Computed values

trigonal Ga$_4$Tl$_4$SSe$_7$ (P3m1) / LDA (remark: doubtful: it includes the strain energy of another functional's geometry) / energy of formation: -0.33 eV/atom
cubic Mn$_3$NiN (manganese nickel nitride) (Pm$\bar{3}$m), ε_[001] = +1.5%, uniaxial / LDA / density of states within about 0.2 eV of the Fermi level: 1.618 states/eV per atom / spin polarisation near the Fermi level: 16.03 % / largest spin moment on one atom: 1.826 μB
Na2BiSbO4 (C2), C2 order with 100% unlike pairs / HSE06@PBE / theoretical band gap: 2.06 eV
trigonal CaMg$_2$Bi$_2$ intermetallic (P$\bar{3}$m1), ε_[1$\bar{1}$00] = +1%, uniaxial / PBEsol / energy relative to the unstrained cell: 0.521 meV/atom / uniaxial stress, positive in tension: 0.585 GPa
cubic InAs (indium arsenide) (Pa$\bar{3}$) / GFN1-xTB (tight binding) (remark: without LO-TO splitting) / top optical phonon: 235 cm-1; vs experimental value: InAs (F-43m): highest zone-centre phonon 215 cm⁻¹ (polycrystal, far-infrared reflectivity)
rhombohedral CdZnSn$_2$O$_6$ (cadmium zinc tin oxide) (R3) / PBE / shear modulus (Hill average): 35.64 GPa / Young's modulus (Hill average): 97.68 GPa / elastic constant C11: 246.9 GPa / elastic constant C12: 121.9 GPa / elastic constant C13: 71.02 GPa
BaLi2Se2 (I4/mmm) / PBE / density: 4.410 g/cm³ / mean distance to the nearest neighbour: 2.754 Å / lattice constant a: 4.146 Å / lattice constant c: 13.54 Å / mean distance from the Li site to its 4 nearest neighbours: 2.575 Å
MnZnOTe (P3m1), +2% biaxial strain in the (0001) plane / PBE / lattice constant a: 3.989 Å / lattice constant c: 6.143 Å / density: 5.176 g/cm³ / mean distance to the nearest neighbour: 2.203 Å / shortest distance from Te to its first shell of neighbours: 2.580 Å / longest distance from Te to its first shell of neighbours: 2.812 Å